formula & symmetry & case & observed & theory & remark & result \\
\hline
MgRh & - & (110) film, about 11 Å thick & - & WC & - & density of electronic states g(E) within roughly 0.2 eV on either side of the Fermi level 0.794 states/eV per atom \\
GaBP2 & P3m1 & neutral B vacancy, 36-atom cell & - & PBEsol & - & mean outward relaxation of the nearest neighbours around the defect -0.315 Å; max. displacement of host atoms 1.771 Å \\
TiW & Cmmm & (100) surface, 9.4 Å film & - & PBE & - & E_vac − E_F 3.7 eV \\
Sn₂SSe & P2₁/m, #11 & nanosheet, 1 layer thick & - & rev-vdW-DF2 & - & calculated E_g (direct) 1.123 eV \\
Al₃PAs₂ & P3m1, #156 & (112̄0)-oriented surface, 9.9 Å thick & - & PBE+D3 & doubtful: it includes the strain energy of another functional's geometry & surface energy γ 0.9 J m⁻² \\
Li₂PdO₂ & Immm, #71 & - & - & PBEsol & - & calculated VBM–CBM gap 1.1 eV \\
CuZnAl₄ & I422, #97 & - & - & AM05 & - & K_0 101 GPa \\
titanium dioxide & P3₁21, #152 & - & TiO2 (P42/mnm): volume = 10.40 Å³/atom (diffraction) & rigid-ion Morse (force field) & - & volume 19 Å³/atom \\
fcc iridium & - & neutral interstitial O, 27-atom cell, μ_i = μ_i(pure element) & - & PBE & doubtful: it includes the strain energy of another functional's geometry & E_form 5.6 eV \\
SiGe & C2/c & (001) surface, 13.9 Å film, hydrogen-capped & - & PBE & - & E_vac − E_CBM 3.7 eV \\
Ga₃AlP₄ & P4̄m2, #115 & Si on the P site (next to 4 Ga), site fraction 1/16 & - & r2SCAN+D3(BJ) & - & substitutional energy 2.1 eV \\
V2RuFe & P4/mmm & (110) surface, 8.3 Å film & - & PBE & - & magnetic moment 0.1 μ_B/atom \\
Al₂PSb & R3m, #160 & - & - & PBEsol & - & cell parameter a 4.106 Å; c-axis length 20.24 Å; crystal density 3.484 g/cc; nearest-neighbor distance averaged over all atoms 2.450 Å; average bond length from Sb to its 4 closest atoms 2.607 Å \\
TiSbSe₂Te₂ & Pm, #6 & nanosheet, 1 layer thick & - & PBE+D3(BJ) & - & ΔE_f -0.4 eV/atom \\
GaAl2As3 & P3m1 & neutral Ga interstitial, 24-atom cell, from the pure elements & - & PBEsol & doubtful & E_form 2.5 eV \\
rutile MoO2 & P42/mnm & (001) surface, 7.9 Å film & - & RPBE & doubtful: it includes the strain energy of another functional's geometry & surface energy γ 1.0 J m⁻² \\
beta-GaS & P63/mmc & - & a = 3.587, c = 15.492 Å (hexagonal), density = 3.86 g/cm³ (298 K) & PBE+D3(BJ) & - & cell parameter a 3.606 Å; c-axis length 15.46 Å; crystal density 3.884 g/cc; nearest-neighbor distance averaged over all atoms 2.355 Å; average layer spacing d_avg 7.728 Å \\
ZrTe2 & P-3m1 & Bi substituting for Te, under -0.75% of biaxial strain in the (0001) plane, 1 in 18 & - & PBE+D3(BJ) & - & density of electronic states g(E) within roughly 0.4 eV on either side of the Fermi level 0.401 states/eV per atom \\
HfGeSi4N8 & Pm & - & - & PET-OMAD-S (machine-learned potential) & - & ΔE_f -1.0 eV/atom \\
orthorhombic zinc germanium nitride & Pna2₁, #33 & (010)-oriented surface, 9.6 Å thick & - & PET-OMAD-S (machine-learned potential) & - & surface energy γ 1.8 J m⁻² \\
InSb & Pmmn & (010) surface, 11.7 Å film & InSb (zinc blende, F-43m): work function = 4.77 eV & PBEsol & - & E_vac − E_F 4.3 eV \\
NbWS₄ & Cm, #8 & - & - & PBE+D3(BJ) & - & ΔE_f -1.1 eV/atom \\
GeSnSi2O8 & Immm & - & - & PBE & - & K_0 226 GPa \\
SbGaSe₂Te & R3m, #160 & - & - & optB88-vdW & - & N(E_F) 0.150 states/eV per atom \\